SevenNet-l3i5 (machine-learned potential) predicts that ZrMoCN [P3m1] (+3.38% shear strain between [11-20] and [1-100]) has an energy difference ΔE with respect to the unstrained lattice of 3.588 meV/atom and a shear stress component of 2.866 GPa. GGA-PBE gives TiHfSiGeO8 [Imm2] a mh* (harmonic average over directions) of 1.700 m₀. PET-OMat-S (machine-learned potential) gives Al10WNb [P312] a frequency of the lowest Γ-point optical mode (negative values denote imaginary frequencies) of 134.5 cm⁻¹. As measured, MnTe (P63/mmc) has an ordered moment of 4.62 μB (for Mn, at 2 K, by neutron diffraction, on a single crystal). HSE gives manganese telluride [P6_3/mmc] (at a pressure of 1 GPa) a maximum local spin moment of 4.306 μ_B. vdW-DF-C09 predicts that Ni3PSn2Cl [R3m] has an average DOS within approximately ±0.2 eV of the Fermi level of 0.506 states/eV per atom. GGA-PBEsol predicts that La2CoCuSb4 [P-4m2] (-0.75% biaxial strain in the (001) plane) (remark: doubtful) has a net magnetization of 0.12 μB per atom. GGA-PBE predicts that CuRh [Pmma] (-2.4% uniaxial deformation along [010]) has a maximum first-shell bond length around copper of 2.698 Å. rVV10 gives SnGeBi4S8 [C2/m] a volume of 25.9 Å³ per atom. GGA-PBEsol gives Al3CuCo [I4mm] (+1% equibiaxial strain in (001)) a cell parameter a of 2.868 Å, a c-axis lattice parameter of 15.80 Å, a crystallographic density Dx of 5.199 g cm⁻³, an average nearest-neighbor distance ⟨dNN⟩ of 2.497 Å, a smallest first-neighbour distance of cobalt of 2.452 Å and a maximum first-shell bond length around cobalt of 2.455 Å. r²SCAN predicts that GeBi3SbS7 [P3m1] (-3% biaxial strain in the (0001) plane, other dimensions held) has a calculated lowest direct bandgap of 0.635 eV. GGA-PBEsol predicts that GaSn4 [Ccce] has a crystallographic density Dx of 7.041 g cm⁻³, an average nearest-neighbor distance ⟨dNN⟩ of 2.885 Å, a cell parameter a of 6.445 Å, a cell parameter along the b axis of 12.21 Å, a c-axis lattice parameter of 6.531 Å and an average nearest-neighbor distance at the 8-coordinate Ga site of 2.932 Å. Experimentally, MgGeN2 (Pna21) has a = 5.502, b = 6.625, c = 5.184 Å (293 K, powder XRD, on the paper's own axes). Experimentally, unstrained MgGeN2 (Pna21) has a density of 4.41 g/cm³ (X-ray density, X-ray powder diffraction). GGA-PBEsol predicts that wurtzite-derived magnesium germanium nitride (+3% uniaxial deformation along [010]) has a cell parameter a of 5.431 Å, a cell parameter along the b axis of 6.819 Å, a c-axis lattice parameter of 5.132 Å, a crystallographic density Dx of 4.366 g cm⁻³, an average nearest-neighbor distance ⟨dNN⟩ of 1.920 Å and a smallest first-neighbour distance of germanium of 1.860 Å.